Calculated properties

RhCu2Al6 [#12], P = 10 GPa; DFT-PBE; volume per atom: 15.3 Å^3/atom
lanthanum(III) oxide [#191], relaxed from P321; WC; volume per atom: 22.5 Å^3/atom [lab value: La2O3 (Ia-3): volume = 18.62 Å³/atom (diffraction)]
PbMgSSe [Pm]; rev-vdW-DF2; distance from magnesium to the closest atom in its first coordination shell: 2.535 Å
ordered Ta0.75Nb0.25Ni2 [#156]; PET-OMat-S (machine-learned potential); bulk modulus: 214 GPa